How well do first-principles methods describe Cs3Sb2Br9 (P-3m1)?

### Lattice constant c
| source | value | notes |
|---|---|---|
| experiment | 9.699 Å | trigonal layered halide perovskite, synchrotron powder XRD |
| experiment | 9.712 Å | layered vacancy-ordered perovskite, 300 K, powder XRD |
| DFT (r2SCAN) | 9.791 Å | calculated |
| DFT-LDA | 9.456 Å | calculated |
| MS2 | 9.796 Å | calculated |
| HSEsol | 9.65 Å | calculated |
| B3LYP | 10.09 Å | calculated |
| BEEF-vdW | 10.08 Å | calculated |
| PBE0 | 9.859 Å | calculated |
| DFT (PBE) | 9.958 Å | calculated |
| r2SCAN+D4 | 9.736 Å | calculated |
| LAK | 9.849 Å | calculated |
| DFT (PBEsol) | 9.653 Å | calculated |
| optB86b-vdW | 9.689 Å | calculated |
| hybrid DFT (HSE06) | 9.858 Å | calculated |
| rVV10 | 9.748 Å | calculated |

### Highest zone-center phonon (calculated without LO-TO splitting)
| source | value | notes |
|---|---|---|
| experiment | 210.9 cm⁻¹ | trigonal layered halide perovskite, powder, Raman scattering |
| r2SCAN+rVV10 | 210 cm⁻¹ | calculated |

### Lattice constant a
| source | value | notes |
|---|---|---|
| experiment | 7.902 Å | layered vacancy-ordered perovskite, 300 K, powder XRD |
| optB88-vdW | 7.864 Å | calculated |
| rev-vdW-DF2 | 7.854 Å | calculated |
| MS2 | 7.994 Å | calculated |
| DFT (PBE) | 8.149 Å | calculated |
| LAK | 7.94 Å | calculated |
| DFT-LDA | 7.618 Å | calculated |
| hybrid DFT (HSE06) | 8.104 Å | calculated |
| PBE+D3 | 7.902 Å | calculated |
| PBE0 | 8.11 Å | calculated |
| DFT (PBEsol) | 7.845 Å | calculated |
| BLYP | 8.435 Å | calculated |
| vdW-DF3-opt2 | 7.806 Å | calculated |
| r2SCAN0 | 7.974 Å | calculated |
| DFT (r2SCAN) | 7.981 Å | calculated |

### Bulk modulus
| source | value | notes |
|---|---|---|
| experiment | 13.1 GPa | trigonal layered halide perovskite, powder, high-pressure synchrotron XRD |
| r2SCAN+rVV10 | 16 GPa | calculated |

### Volume
| source | value | notes |
|---|---|---|
| experiment | 37.80 Å³/atom | diffraction |
| DFT (PBEsol) | 36.75 Å³/atom | calculated |
| vdW-DF3-opt2 | 36.42 Å³/atom | calculated |
| DFT (PBE) | 40.91 Å³/atom | calculated |
| DFT (r2SCAN) | 38.59 Å³/atom | calculated |
| r2SCAN+D4 | 37.64 Å³/atom | calculated |
| revPBE+D3 | 38.43 Å³/atom | calculated |
| vdW-DF2 | 40.73 Å³/atom | calculated |
| hybrid DFT (HSE06) | 40.11 Å³/atom | calculated |
| DFT-LDA | 33.94 Å³/atom | calculated |
| MACE-MPA-0 (machine-learned potential) | 40.93 Å³/atom | calculated |
| PBE+D3 | 37.63 Å³/atom | calculated |
| r2SCAN0 | 38.4 Å³/atom | calculated |
| rVV10 | 37.22 Å³/atom | calculated |
| PBE0 | 40.12 Å³/atom | calculated |

### Band gap
| source | value | notes |
|---|---|---|
| experiment | 2.66 eV | optical gap, powder, exciton absorption peak |
| experiment | 2.31 eV | optical gap, layered vacancy-ordered perovskite, powder, UV-vis reflectance |
| experiment | 2.5 eV | optical gap, layered vacancy-ordered perovskite, powder, UV-vis reflectance |
| experiment | 2.3 eV | optical gap, powder |
| HSE06+D3 | 2.36 eV | calculated |
| HSE06 with spin-orbit coupling, on the r2SCAN+rVV10 structure | 2.24 eV | calculated |
| G0W0@PBE, on the r2SCAN+rVV10 structure | 3.05 eV | calculated |
| G0W0@HSE06, on the r2SCAN+rVV10 structure | 3.36 eV | calculated |
| HSEsol | 2.36 eV | calculated |
| DD-RSH-CAM with spin-orbit coupling, on the r2SCAN+rVV10 structure | 2.97 eV | calculated |
| DFT (PBE) | 2.01 eV | calculated |
| hybrid DFT (HSE06) | 2.38 eV | calculated |
| DFT (r2SCAN) | 2.13 eV | calculated |
| revPBE | 2.27 eV | calculated |
| HLE17, on the r2SCAN+rVV10 structure | 2.38 eV | calculated |
| vdW-DF-cx | 1.81 eV | calculated |
| DFT-LDA | 1.57 eV | calculated |
| r2SCAN+D3 | 2.07 eV | calculated |